Calculated properties

[r²SCAN+rVV10] Cu₃S₈Sn₃ in R3̄m: volume per atom = 20 Å3/atom
[HSEsol] SrHgS2 in C2/m: computed electronic band gap = 3.1 eV
[r²SCAN0] Al₇O₂₄ScY₈ in P1̄: volume per atom = 10 Å3/atom
[r2SCAN meta-GGA] Cu₆GeIn in Pmm2: volume per atom = 13 Å3/atom
[r²SCAN+rVV10] BF₇Sn₂ in P2₁/c: computed lowest direct bandgap = 4.84 eV
[r²SCAN+rVV10] (103) CuIn₂Se₄ surface in I4̄ (remark: perhaps lowered by a distortion): surface energy γ = 0.5 J/m2
[r2SCAN meta-GGA] γ′-AlNi₃: shear modulus = 102 GPa, Young's modulus = 261 GPa [expt.: shear modulus 77 GPa (γ', polycrystalline average), Young's modulus 201 GPa (γ', polycrystalline average)]
[DFT (PBEsol)] ScRuSi in P-62m: computed electronic band gap = 0.0 eV [expt.: ScRuSi (Pnma): band gap 0 eV (a metal, no gap)]